Simulation summary

PBE+D3(BJ) run on CdMgTe2 in I-42d finished: calculated minimum direct band gap = 1.651 eV
DFT (PBE) run on BrCl5RbTl5 in Pmmm finished: calculated minimum direct band gap = 2.626 eV
DFT (PBE) run on Zr2GeSiO8 in P-4m2, +3% biaxial strain in the (100) plane finished: calculated minimum direct band gap = 4.513 eV
GW (G0W0 from PBE) run on SSe3Sn2 in P3m1, at a pressure of 6 GPa finished: calculated minimum direct band gap = 0.814 eV
DFT (PBEsol) run on tungsten(IV) sulfide in P6_3/mmc, (0001)-plane biaxial strain: +1% finished: calculated minimum direct band gap = 1.683 eV; vs expt.: WS2 (P63/mmc): smallest direct gap = 1.97 eV (roughly, as the A exciton's energy, at an unstated temperature, by spectroscopic ellipsometry, on exfoliated multilayer flakes)
GW (G0W0 from LDA) run on wurtzite copper monochloride in P6_3mc, (0001)-plane biaxial strain: +0.5% finished: calculated minimum direct band gap = 1.554 eV; vs expt.: unstrained CuCl (F-43m): band gap = 3.4 eV
GW (G0W0 from PBE) run on HgBr2 in P42/nmc, -1% biaxial strain in the (001) plane finished: calculated minimum direct band gap = 2.415 eV; vs expt.: unstrained HgBr2 (Cmc21): band gap = 3.3 eV
HSE06@PBE run on InNaTe2 in I4/mcm, at a pressure of 1 GPa finished: calculated minimum direct band gap = 1.463 eV
r2SCAN meta-GGA run on Ruddlesden–Popper La2Na2O10Ti3, at a pressure of 2 GPa finished: calculated minimum direct band gap = 2.658 eV; vs expt.: La2Na2O10Ti3 (I4/mmm) at ambient pressure: band gap = 3.5 eV (powder)
PBE+rVV10L run on tin(II) oxide in Pnma finished: calculated minimum direct band gap = 2.076 eV; vs expt.: SnO (P4/nmm): smallest direct gap = 2.5 eV
DFT (PBEsol) run on SnSi7C8 in P3m1, -3% uniaxial strain along [0001], other dimensions held finished: calculated minimum direct band gap = 2.597 eV
DFT (PBEsol) run on zinc monosulfide in P6_3mc, constrained to the ZnSe lattice finished: calculated minimum direct band gap = 1.496 eV; vs expt.: unstrained ZnS (2H, P63mc): band gap = 3.91 eV (2 K, gap at Gamma)
PBE0@PBE run on Ge8S3Se4Te in Pm, +4.5% shear strain between [001] and [010] finished: calculated minimum direct band gap = 1.660 eV
GW (G0W0 from PBE) run on rutile tin(IV) oxide in P4_2/mnm finished: calculated minimum direct band gap = 1.931 eV; vs expt.: band gap = 3.3 eV (powder, diffuse-reflectance absorption edge)
r2SCAN meta-GGA run on Hf3O8Zr in P1, (001)-plane biaxial strain: -1.5% finished: calculated minimum direct band gap = 4.906 eV
HSE06@PBE run on Mo2S2SeTe in P3m1, +1.5% biaxial strain in the (0001) plane finished: calculated minimum direct band gap = 1.674 eV
DFT (PBE) run on AgBrClLi in P3m1, ε_biax = +3% in the (10-10) plane, all other strains zero finished: calculated minimum direct band gap = 2.057 eV
DFT (PBEsol) run on GeSiO4 in P21/c, +1.5% uniaxial strain along [001], other dimensions held finished: calculated minimum direct band gap = 2.794 eV
DFT-LDA run on BST 50/50 in P4/mmm finished: calculated minimum direct band gap = 1.944 eV; vs expt.: BaSrTi2O6 (alloy, Pm-3m): smallest direct gap = 3.96 eV (film, optical transmittance)
GLLB-SC run on lead(II) titanate in Amm2, (001)-plane biaxial strain: +2% finished: calculated minimum direct band gap = 4.011 eV
HSE06 hybrid DFT run on O6PbSnSrTi in I-4, (100)-plane biaxial strain: +1.5% finished: calculated minimum direct band gap = 4.251 eV
PBE0@PBE run on Bi2Te3, sheet, +0.5% biaxial strain in its plane finished: calculated minimum direct band gap = 2.416 eV
HSE06@PBE run on MoSe2Te2W in P-6m2, (0001)-plane biaxial strain: -0.5% (remark: doubtful: the step to a band edge, which was taken from another method's bands, may not hold here) finished: calculated minimum direct band gap = 1.381 eV
DFT (PBE) run on β-Mg3As2 in P-3m1, +2% biaxial strain in the (10-10) plane finished: calculated minimum direct band gap = 0.849 eV; vs expt.: unstrained Mg3As2 (cubic, Ia-3): band gap = 2.6 eV
HSE06@PBE run on Mo3Te8W in Pmm2, +1% uniaxial deformation along [100] finished: calculated minimum direct band gap = 1.265 eV
HSE06@PBE run on Al5As6In in P31m finished: calculated minimum direct band gap = 2.045 eV
r2SCAN+D3(BJ) run on Cd3SeTe2 in C222, (100)-plane biaxial strain: -4.5% finished: calculated minimum direct band gap = 0.482 eV
mBJ run on BiNaO6Sn2 in P4mm finished: calculated minimum direct band gap = 3.375 eV
PBE0@PBE run on GeO8Si2Sn in Immm finished: calculated minimum direct band gap = 5.264 eV
PBE0@PBE run on Al4Te2SeS, sheet finished: calculated minimum direct band gap = 2.580 eV
mBJ run on Ba2ZrSnO6 in P4/mmm, +1.2% biaxial strain in the (001) plane finished: calculated minimum direct band gap = 3.696 eV; vs expt.: unstrained BaZr0.5Sn0.5O3 (alloy, Pm-3m): band gap = 4.2 eV (UV-vis diffuse reflectance at room temperature)
HSE06@PBE run on Al2PAs in P-4m2 finished: calculated minimum direct band gap = 2.116 eV